DFT results

According to PBEsol, EuTiO3 [Pm-3m] (at 9 GPa) has a magnetization M of 1.36 μB/atom. In experiments on EuTiO3 (perovskite, slightly tetragonal at low temperature, I4/mcm) at ambient pressure, the saturation moment per atom is 1.346 μB (powder, SQUID magnetometry). According to r2SCAN, cubic Cs2F6NiTl [Fm-3m, #225] has a magnetization M of 0.10 μB/atom. According to PBE, cubic Ba2FeO6Ta [Fm-3m, #225] has a magnetization M of 0.50 μB/atom. According to PBE, tetragonal CrFeNiPt [P4mm, #99] has a magnetization M of 0.90 μB/atom. According to r2SCAN+rVV10, tetragonal CFeO2Sr [P4/mmm, #123] has a magnetization M of 0.37 μB/atom. At the r2SCAN level, hexagonal Cu2FeSe3 [P-6m2, #187] (remark: not the ground state) shows a magnetization M of 0.56 μB/atom. According to vdW-DF-C09, tetragonal FeMnMo2 [P4/mmm, #123] has a magnetization M of 0.51 μB/atom. According to LDA (VWN), FePt [R-3m] has a magnetization M of 1.56 μB/atom. Measurements on FePt (P4/mmm) find a saturation moment per atom of 1.7 μB (magnetization). According to r2SCAN, orthorhombic As2Ni3O8 has a magnetization M of 0.00 μB/atom. At the r2SCAN level, SnMnFe3O7 [P63] shows a magnetization M of 0.00 μB/atom. At the PBE level, trigonal CoCuPt [P3m1, #156] ((0001) in-plane biaxial strain of +4.5%) shows a magnetization M of 0.67 μB/atom. According to PBE, MoFe [Cmme] has a magnetization M of 1.05 μB/atom. At the LDA+U level, Sr3HfMn2O9 [P4mm] (-2.25% biaxial strain in the (001) plane) shows a magnetization M of 0.00 μB/atom. At the PBE level, tetragonal CoFe2Ni [I4/mmm, #139] shows a magnetization M of 1.81 μB/atom. According to PBEsol, CoTiF6 [Fm-3m] (-1.5% biaxial strain in the (001) plane) (remark: not the ground state) has a magnetization M of 0.38 μB/atom. According to PBEsol, trigonal C4Cr3Ta3 [P-3m1, #164] (external pressure of 5 GPa) has a magnetization M of 0.22 μB/atom. At the AM05 level, cubic AlGeNi2 [Fm-3m, #225] (at the lattice parameters of Ni2MnGe) shows a magnetization M of 0.00 μB/atom. According to PBE, rhombohedral Cu4Mn [R-3m, #166] (external pressure of 4.5 GPa) has a magnetization M of 0.50 μB/atom. At the PBEsol level, hexagonal B2Mn [P6/mmm, #191] (external pressure of 10 GPa) shows a magnetization M of 0.00 μB/atom. As measured, B2Mn (P6/mmm) at ambient pressure has a saturation moment per atom of 0.19 μB (per Mn atom, corrected for Mn3B4 impurity). At the PBE+U level, alpha-Fe2O4Si shows a magnetization M of 0.00 μB/atom. According to HSE06, hexagonal AlNiS7Y3 [P6_3, #173] (ferromagnetic) has a magnetization M of 0.17 μB/atom. At the PBEsol level, Tl3RuF6 [Fm-3m] shows a magnetization M of 0.10 μB/atom. At the revPBE level, tetragonal ClMgPV [P4/mmm, #123] shows a magnetization M of 0.00 μB/atom. At the r2SCAN level, antiperovskite Fe3NNi shows a magnetization M of 1.76 μB/atom. In the lab, it shows a saturation moment per atom of 1.44 μB.